Calculated properties

GGA-PBEsol run on Sn3SSe2 (Immm), on the lattice of Pb3SSe2 finished: theoretical band-gap energy = 0.00 eV
RPBE run on Fe (Fm-3m) (remark: doubtful) finished: theoretical band-gap energy = 0.00 eV; vs experimental value: Fe (Im-3m): band gap = 0 eV (a metal, no gap)
revTPSS run on Ga2PAs (P-4m2), fixed Al2PAs cell finished: theoretical band-gap energy = 1.18 eV; vs experimental value: unstrained Ga2PAs (alloy, F-43m): band gap = 2.0 eV (300 K)
GGA-PBEsol run on BeCo2Ti (Fm-3m) finished: theoretical band-gap energy = 0.00 eV
HSE06 run on Ga2InSc3N6 (C2) finished: theoretical band-gap energy = 2.83 eV
GGA-PBEsol run on Cu2Co (I4/mmm), strained +2.4% in shear between [001] and [100] finished: theoretical band-gap energy = 0.00 eV
TPSS run on AgRbO (I4/mmm) finished: theoretical band-gap energy = 1.63 eV
GGA-PBE run on Ti3Zr2N5 (R-3m), +2% uniaxial deformation along [1-100], cell otherwise fixed finished: theoretical band-gap energy = 0.00 eV